CaF2 [Fm-3m, No. 225] / DFT (PBE) / VRH shear modulus G: 38.22 GPa / VRH-averaged elastic modulus E: 98.56 GPa / elastic stiffness coefficient c11: 154.4 GPa / elastic stiffness coefficient c12: 39.77 GPa / elastic stiffness coefficient c44: 28.97 GPa [lab value: shear modulus = 42.74 GPa (fluorite, 298 K, Hill average of single-crystal constants, pulse ultrasonic), Young's modulus = 111 GPa (polycrystal, coarse-grained), C11 = 165.1 GPa (single crystal, 300 K), C12 = 44.8 GPa (fluorite, single crystal, 298 K), C44 = 32.51 GPa (300 K, ultrasonic pulse-echo)]
CsRbMnH6 [F-43m, No. 216], lattice fixed to that of CsKMnH6 / PET-OMat-S+D3(BJ) (machine-learned potential) / VRH shear modulus G: 5.42 GPa / VRH-averaged elastic modulus E: 14.74 GPa / elastic stiffness coefficient c11: 24.51 GPa / elastic stiffness coefficient c12: 13.99 GPa / elastic stiffness coefficient c44: 5.53 GPa
CdZnSiGeO6 [R3, No. 146] / MACE-MPA-0 (machine-learned potential) / VRH shear modulus G: 49.45 GPa / VRH-averaged elastic modulus E: 127.5 GPa / elastic stiffness coefficient c11: 307.9 GPa / elastic stiffness coefficient c12: 129.1 GPa / elastic stiffness coefficient c13: 35.84 GPa / elastic stiffness coefficient c33: 91.46 GPa
Ni4GeSi3 [Pm, No. 6] / MACE-MPA-0 (machine-learned potential) / VRH shear modulus G: 70.31 GPa / VRH-averaged elastic modulus E: 183.5 GPa
Sc2BiAlO6 [R3, No. 146] / r2SCAN meta-GGA / VRH shear modulus G: 70.18 GPa / VRH-averaged elastic modulus E: 185.6 GPa / elastic stiffness coefficient c11: 302.2 GPa / elastic stiffness coefficient c12: 149.8 GPa / elastic stiffness coefficient c13: 118.5 GPa
MgHgS2 [R3m, No. 160] / PET-MAD-S 1.6 (machine-learned potential) / VRH shear modulus G: 16.01 GPa / VRH-averaged elastic modulus E: 43.85 GPa / elastic stiffness coefficient c11: 82.80 GPa / elastic stiffness coefficient c12: 46.48 GPa / elastic stiffness coefficient c13: 39.32 GPa / elastic stiffness coefficient c33: 86.70 GPa
ZnMn2Te3 [P-3m1, No. 164] / SevenNet-l3i5 (machine-learned potential) (remark: doubtful: it relaxed to a cell whose proportions differ from the given one's by over 8%) / VRH shear modulus G: 10.25 GPa / VRH-averaged elastic modulus E: 28.54 GPa / elastic stiffness coefficient c11: 70.04 GPa / elastic stiffness coefficient c12: 42.41 GPa / elastic stiffness coefficient c13: 34.43 GPa / elastic stiffness coefficient c33: 48.73 GPa
Cu2O [Pn-3m, No. 224] / DFT (PBEsol) / VRH shear modulus G: 5.65 GPa / VRH-averaged elastic modulus E: 16.72 GPa / elastic stiffness coefficient c11: 140.1 GPa / elastic stiffness coefficient c12: 125.2 GPa / elastic stiffness coefficient c44: 4.70 GPa [lab value: shear modulus = 10.3 GPa (Cu2O type, 293 K, Hill average from single-crystal elastic constants, ultrasonic pulse), Young's modulus = 30.12 GPa, C11 = 121 GPa (cuprite, simple cubic, quoted earlier experiment), C12 = 100.3 GPa (pulse-echo), C44 = 12.1 GPa (pulse-echo)]
alpha-NaAlO2 / SevenNet-l3i5 (machine-learned potential) / VRH shear modulus G: 87.17 GPa / VRH-averaged elastic modulus E: 216.8 GPa / elastic stiffness coefficient c11: 303.9 GPa / elastic stiffness coefficient c12: 104.5 GPa / elastic stiffness coefficient c13: 47.10 GPa / elastic stiffness coefficient c33: 274.6 GPa
VTaNbC3 [C2/m, No. 12], ordered C2/m structure with 67% unlike-atom pairs / PET-OMat-S (machine-learned potential) / VRH shear modulus G: 181.2 GPa / VRH-averaged elastic modulus E: 449.9 GPa / Poisson's ratio (Hill): 0.241 / longitudinal sound velocity v_l (polycrystalline): 7.506 km/s / isotropic aggregate V_S: 4.383 km/s / elastic-constant Debye temperature T_D: 659.1 K
MgCd2SSe2 [Imm2] / DFT (PBE) / VRH shear modulus G: 16.43 GPa / VRH-averaged elastic modulus E: 44.27 GPa
Hg2Zn2S3Se [P3m1, No. 156] / PET-OMat-S (machine-learned potential) / VRH shear modulus G: 21.51 GPa / VRH-averaged elastic modulus E: 56.92 GPa / elastic stiffness coefficient c11: 78.87 GPa / elastic stiffness coefficient c12: 39.60 GPa / elastic stiffness coefficient c13: 35.87 GPa / elastic stiffness coefficient c33: 105.2 GPa
MoSeTe [Pmn2_1, No. 31] / PET-MAD-S 1.6 (machine-learned potential) / VRH shear modulus G: 69.19 GPa / VRH-averaged elastic modulus E: 167.0 GPa / Poisson's ratio (Hill): 0.207 / longitudinal sound velocity v_l (polycrystalline): 4.930 km/s / isotropic aggregate V_S: 2.997 km/s / elastic-constant Debye temperature T_D: 353.2 K
Ca3CTe [Pm-3m, No. 221] / PET-MAD-S 1.6 (machine-learned potential) / VRH shear modulus G: 41.74 GPa / VRH-averaged elastic modulus E: 99.08 GPa / elastic stiffness coefficient c11: 112.0 GPa / elastic stiffness coefficient c12: 23.17 GPa / elastic stiffness coefficient c44: 40.05 GPa / Poisson's ratio (Hill): 0.187
wurtzite AlSb [P63mc] / DFT (PBE) / VRH shear modulus G: 28.48 GPa / VRH-averaged elastic modulus E: 71.76 GPa / elastic stiffness coefficient c11: 91.76 GPa / elastic stiffness coefficient c12: 33.09 GPa / elastic stiffness coefficient c13: 23.32 GPa [lab value: AlSb (zincblende, F-43m): shear modulus = 31.1 GPa (isotropic polycrystal average), Young's modulus = 79.4 GPa (isotropic polycrystal average)]
Si3C2Ge [Cm, No. 8] / PET-MAD-S 1.6 (machine-learned potential) / VRH shear modulus G: 107.9 GPa / VRH-averaged elastic modulus E: 261.6 GPa / Poisson's ratio (Hill): 0.212 / longitudinal sound velocity v_l (polycrystalline): 8.780 km/s / isotropic aggregate V_S: 5.309 km/s / elastic-constant Debye temperature T_D: 741.6 K
Fe3NiO4 [Pmmm, No. 47] / PET-OMat-S (machine-learned potential) / VRH shear modulus G: 54.16 GPa / VRH-averaged elastic modulus E: 144.3 GPa
Co3PtTe4 [P2/m] / MACE-MPA-0 (machine-learned potential) / VRH shear modulus G: 33.05 GPa / VRH-averaged elastic modulus E: 88.98 GPa / Poisson's ratio (Hill): 0.346 / longitudinal sound velocity v_l (polycrystalline): 3.827 km/s / isotropic aggregate V_S: 1.856 km/s / elastic-constant Debye temperature T_D: 232.4 K
HfZr3CN3 [R3m, No. 160] / PET-OMat-S (machine-learned potential) / VRH shear modulus G: 142.0 GPa / VRH-averaged elastic modulus E: 353.9 GPa / elastic stiffness coefficient c11: 419.3 GPa / elastic stiffness coefficient c12: 133.2 GPa / elastic stiffness coefficient c13: 149.1 GPa / elastic stiffness coefficient c33: 387.6 GPa
Cd2ZnS2Se [P3m1, No. 156] / DFT (PBE) / VRH shear modulus G: 18.61 GPa / VRH-averaged elastic modulus E: 50.00 GPa / elastic stiffness coefficient c11: 79.71 GPa / elastic stiffness coefficient c12: 38.21 GPa / elastic stiffness coefficient c13: 36.33 GPa
Nb2Si3C5 [R3m, No. 160] / MACE-MPA-0 (machine-learned potential) / VRH shear modulus G: 37.64 GPa / VRH-averaged elastic modulus E: 105.8 GPa / elastic stiffness coefficient c11: 296.2 GPa / elastic stiffness coefficient c12: 118.7 GPa / elastic stiffness coefficient c13: 118.1 GPa / elastic stiffness coefficient c33: 385.7 GPa
TiPt3Si4 [Pm] / PET-OMAD-S (machine-learned potential) / VRH shear modulus G: 58.19 GPa / VRH-averaged elastic modulus E: 156.8 GPa / Poisson's ratio (Hill): 0.347 / longitudinal sound velocity v_l (polycrystalline): 4.910 km/s / isotropic aggregate V_S: 2.373 km/s / elastic-constant Debye temperature T_D: 322.2 K
BiSbSe2Te [R3m, No. 160] / optB88-vdW / VRH shear modulus G: 21.13 GPa / VRH-averaged elastic modulus E: 52.69 GPa / elastic stiffness coefficient c11: 78.09 GPa / elastic stiffness coefficient c12: 21.19 GPa / elastic stiffness coefficient c13: 22.17 GPa
Mg2ZrGeO6 [R3, No. 146] / rigid-ion Morse (force field) / VRH shear modulus G: 76.68 GPa / VRH-averaged elastic modulus E: 198.8 GPa / elastic stiffness coefficient c11: 329.1 GPa / elastic stiffness coefficient c12: 135.6 GPa / elastic stiffness coefficient c13: 85.33 GPa / elastic stiffness coefficient c33: 232.2 GPa